Simulation summary

| Compound | Symmetry | Case | Functional | Remark | Result | measured |
|---|---|---|---|---|---|---|
| SiC | Imm2 | - | GFN1-xTB (tight binding) | - | atomic volume 12 Å3/atom | SiC (R3m): volume = 10.36 Å³/atom (diffraction) |
| Ge₅Si₉ | R3m, rhombohedral | - | RPBE | doubtful: it includes the strain energy of another functional's geometry | ΔHf 0.1 eV atom⁻¹ | - |
| Ge₂As₂Te₅ | P3̄m1, trigonal | -2% biaxial strain in the (0001) plane | rev-vdW-DF2 | - | a-axis lattice constant 4.070 Å; length of lattice vector c 17.03 Å; calculated density 6.342 g cm⁻³; mean NN distance 2.892 Å; shortest Te nearest-neighbour distance 2.837 Å; first-shell Te bond distance (max.) 3.014 Å | unstrained Ge2As2Te5 (trigonal, P-3m1): a = 4.084, c = 17.01 Å, density = 6.3 g/cm³ (X-ray density) |
| ordered Na₀.₅Li₀.₅Cl₀.₅Br₀.₅ | R3m, rhombohedral | - | MS2 | doubtful | harmonic mean of the directional hole effective masses 1.099 m₀ | - |
| CuSnO₂ | P4mm, tetragonal | - | PBE+D3(BJ) | - | atomic volume 15 Å3/atom | - |
| ordered CGe₀.₅Si₂.₅ | Cm, monoclinic | - | PET-MAD-S 1.6 (machine-learned potential) | - | lowest ω_opt(Γ) (< 0 if imaginary) 164.7 1/cm | - |
| ordered Ga₀.₂Al₀.₈Sb | Cm, monoclinic | - | MACE-MPA-0 (machine-learned potential) | - | isotropic shear modulus μ (Hill approximation) 25.39 GPa; polycrystalline Young's modulus (Hill) 65.65 GPa; Hill-averaged Poisson ratio 0.293; Vickers hardness (empirical model) 3.834 GPa; polycrystalline longitudinal sound velocity 4.454 km/s; vt (polycrystal) 2.411 km/s | - |
| orthorhombic NiGe | - | -0.8% uniaxial strain along [100] | DFT (PBE) | - | density of states within about 0.2 eV of the Fermi energy 0.328 states/eV per atom; energy relative to the unstrained structure 0.453 meV per atom; uniaxial tensile stress (negative in compression) -1.160 GPa | - |
| SnSiGe2 | I-42d | -1% biaxial strain in the (001) plane | DFT (PBEsol) | - | energy relative to the unstrained structure 1.908 meV per atom; half-trace of the in-plane stress tensor (compression negative) -1.191 GPa | - |
| delafossite CuAlO₂ | R3̄m, rhombohedral | - | SevenNet-0 (machine-learned potential) | - | atomic volume 10 Å3/atom | volume = 10.04 Å³/atom (diffraction) |
| AgLiTaNbO6 | R3 | on the lattice of NaLiTaNbO6 | DFT (LDA) | - | mean NN distance 1.964 Å; average distance from the Ag site to its 6 nearest neighbors 2.467 Å | - |
| Hf₂TiC₂N | P3̄m1, trigonal | - | LAK | doubtful: it includes the strain energy of another functional's geometry | ΔHf -1.3 eV atom⁻¹ | - |
| ordered BaHf₀.₅Zr₀.₅S₃ | P3̄m1, trigonal | - | DFT (PBE) | - | ΔHf -1.8 eV atom⁻¹ | - |
| HfPtSe₂Te₂ | P3m1, trigonal | - | r2SCAN+rVV10 | - | ΔHf -0.8 eV atom⁻¹ | - |
| Sc2F3Br3 | R3 | - | PBE+D3(BJ) | - | calculated density 3.470 g cm⁻³; mean NN distance 2.281 Å; a-axis lattice constant 6.187 Å; length of lattice vector c 16.74 Å; average distance from the F site to its 2 nearest neighbors 2.056 Å | - |
| Si2CO6 | C2 | +2.4% uniaxial strain along [010], other dimensions held | DFT (r2SCAN) | - | theoretical lowest direct band-gap energy E_dir 7.050 eV | - |